Calculated properties

antifluorite lithium oxide, (110) plane strained biaxially by +0.8%
functional: DFT (r2SCAN)
static dielectric constant: 7
measured: Li2O (Fm-3m): static permittivity 8.06 (by infrared reflectivity, on a single crystal)

ScNiAl in P63/mmc
functional: DFT-PBEsol
ΔHf: -0.6 eV per atom

LiBSiS4 in I-4
functional: DFT-PBEsol
Debye temperature derived from elastic moduli: 418.7 K

Hf2MoPt in P4/mmm
functional: MACE-MPA-0 (machine-learned potential)
atomic volume: 18 Å³ per atom

KCoS2 in R3m
functional: PBEsol+DMFT
maximum PM-phase persistent d-shell moment: 0.028 μ_B
maximum equal-time d-shell moment: 1.268 μ_B

Sc3Zn2Ga in P-3m1, (0001) plane strained biaxially by +0.8%
functional: DFT (r2SCAN)
perpendicular strain ε⊥ along the (0001) normal: -0.255 %

BeZn5Se6 in P3m1
functional: DFT-PBEsol
remark: without LO-TO splitting
highest Γ-point phonon frequency: 514 cm⁻¹

ZnAlNO in Pca21
functional: DFT-PBEsol
remark: without LO-TO splitting
highest Γ-point phonon frequency: 742 cm⁻¹

CuNb2S6 in P-1
functional: MACE-MPA-0 (machine-learned potential)
ΔHf: -0.5 eV per atom

AgSn2 in Fm-3m, +1.6% biaxial strain parallel to (111), zero out-of-plane strain
functional: HSEsol
remark: doubtful
density of states within about 0.2 eV of the Fermi energy: 0.489 states/eV per atom
Fermi velocity averaged over the Fermi surface: 11.29 10⁵ m/s

Hf4GaGeC2 in P-6m2
functional: PET-OMat-S (machine-learned potential)
ΔHf: -0.8 eV per atom

ordered BaHf0.75Zr0.25O3 in P4/mmm
functional: DFT (r2SCAN)
atomic volume: 15 Å³ per atom